Calculated properties

| compound | symmetry | case | functional | remark | atomic volume [Å³ per atom] | experiment |
|---|---|---|---|---|---|---|
| Al2AsSb | P-4m2 | - | r²SCAN | - | 26.1 | - |
| Ni<sub>4</sub>B<sub>3</sub> | Pnma, #62 | -0.8% (010) biaxial strain | PET-OMAD-S (machine-learned potential) | - | 8.1 | unstrained Ni4B3 (Pnma): volume 8.36 Å³/atom (diffraction) |
| 18H-silicon carbide | - | -2% (11-20) biaxial strain | Tersoff (force field) | - | 9.7 | unstrained SiC (R3m): volume 10.33 Å³/atom (diffraction) |
| In<sub>4</sub>NPAs<sub>2</sub> | Cm, #8 | +0.8% (001) biaxial strain | PET-OMAD-S (machine-learned potential) | - | 24.1 | - |
| Mn2Fe3Co7 | Fmmm | - | PBEsol | doubtful | 10.4 | - |
| Co<sub>4</sub>B<sub>3</sub> | C2/c, #15 | -3% [010] uniaxial strain | PBEsol | - | 7.9 | - |
| merenskyite (palladium ditelluride) | - | external pressure of 1.5 GPa | MACE-MPA-0 (machine-learned potential) | - | 24.6 | PdTe2 (P-3m1) at ambient pressure: volume 23.90 Å³/atom (113 K, diffraction) |
| In2AlGaAs4 | No. 6 | +0.5% strain applied along the [100] axis | PBEsol | - | 25.3 | - |
| NbWS<sub>3</sub>Te | P3m1, #156 | +1.6% (0001) biaxial strain | PBE+D3(BJ) | - | 19.6 | - |
| NiCo<sub>2</sub>FeB<sub>4</sub> | Pm, #6 | -1.5% (100) biaxial strain | PBE | - | 7.7 | - |
| wurtzite indium(III) phosphide | - | - | PBEsol | - | 25.8 | InP (F-43m): volume 25.27 Å³/atom (diffraction) |
| Zn<sub>2</sub>Th | P6/mmm, #191 | - | PET-OMat-S (machine-learned potential) | - | 21.7 | volume 21.71 Å³/atom (diffraction) |